First-principles data

According to r2SCAN meta-GGA, orthorhombic Ga1 Y1 in Cmcm, No. 63 has a formation energy per atom of -0.77 eV per atom. As measured, Ga1 Y1 (Cmcm) has a formation enthalpy of -140 kJ/mol (powder, high-temperature direct synthesis calorimetry).
At the optB88-vdW level, tetragonal Cu2 Sc1 in I4/mmm, No. 139 shows a formation energy per atom of -0.31 eV per atom.
At the PBE+D3 level, beta-RuP₄ shows a formation energy per atom of -0.53 eV per atom.
According to HSE06+D3, strontium hexaferrite (SrFe₁₂O₁₉) (remark: D3 may have made this false) has a formation energy per atom of -1.87 eV per atom.